According to r2SCAN+D3(BJ), the point defect Ag_Cd× in CdAg3 (space group P63/mmc) (supercell size: 24 atoms) (remark: doubtful) has a N(E) within ~0.4 eV of E_F of 0.316 states/eV per atom.
Experiment gives Bi2Te1.5S1.5 (alloy, R-3m) a band gap of 0.2 eV (ARPES at 10-80 K). At the HSEsol level, Bi4S3Te3 (space group P1) shows a theoretical largest energy gap near the Fermi level of 0.816 eV and a theoretical occupied-unoccupied gap of 0.816 eV.
According to PBE, the (11-20) surface of Ga2NP (space group P3m1) (3.5 Å film) (remark: doubtful: it includes the strain energy of another functional's geometry) has a surface formation energy of 0.4 J m⁻².
At the r2SCAN level, InAlSbAs (space group Pmn21) shows a formation energy of -0.4 eV per atom.